Computed values

Q: What does LDA give for ordered In0.5Ga0.5P0.5Sb0.5 (Cm, No. 8)?
A: The volume is 26.4 Å³ per atom.

Q: What does r2SCAN give for FrPtF6 (R-3m)?
A: The volume is 19.0 Å³ per atom.

Task: estimate the SCAN+rVV10 result for Au2HgSiS3Te (Cm, No. 8) (+0.75% biaxial strain in the (001) plane).
Answer: volume 24.1 Å³ per atom

Q: What does PBEsol+D3(BJ) give for ordered AlP0.8As0.2 (Imm2, No. 44)?
A: The volume is 20.5 Å³ per atom.

Task: estimate the HSE06 result for SrAg4Sb2 (R-3m, No. 166) (+2% uniaxial strain along [11-20]).
Answer: volume 24.0 Å³ per atom
In experiments on unstrained SrAg4Sb2 (R-3m), the volume is 23.19 Å³/atom (295 K, diffraction).

Task: estimate the HSE06 result for Y2NO (C2/m, No. 12).
Answer: volume 14.1 Å³ per atom

Q: What does LDA give for Rh (P6_3/mmc, No. 194)?
A: The volume is 13.3 Å³ per atom.
As measured, Rh (Fm-3m) has a volume of 13.75 Å³/atom (diffraction).

Q: What does PBEsol give for HgTe (F-43m)?
A: The volume is 34.6 Å³ per atom.
Measurements on HgTe (F-43m) find a volume of 33.70 Å³/atom (diffraction).

Q: What does r2SCAN+D3(BJ) give for Hf2SnS3Se3 (P3m1, No. 156) (-3% biaxial strain in the (0001) plane)?
A: The volume is 22.9 Å³ per atom.

Task: estimate the HSE06 result for In2Al3GaP4Sb2 (Cm, No. 8).
Answer: volume 24.9 Å³ per atom

Q: What does WC give for SrTiCl6 (R-3m, No. 166) (remark: doubtful: it relaxed to a cell whose proportions differ from the given one's by over 8%)?
A: The volume is 38.9 Å³ per atom.

Task: estimate the LDA result for Mg2Zn3S4Te (R3m).
Answer: volume 21.9 Å³ per atom

Task: estimate the r2SCAN+rVV10 result for AgZnVO4 (I-4) (-0.8% biaxial strain in the (100) plane).
Answer: volume 14.9 Å³ per atom

Task: estimate the r2SCAN result for LaNbAl4 (F-43m, No. 216).
Answer: volume 19.2 Å³ per atom

Q: What does r2SCAN give for ordered Mg0.5Hg0.5Se (Pmn2_1, No. 31)?
A: The volume is 25.7 Å³ per atom.

Q: What does r2SCAN give for NaHClBr (Cm, No. 8) (+1.5% biaxial strain in the (100) plane)?
A: The volume is 25.6 Å³ per atom.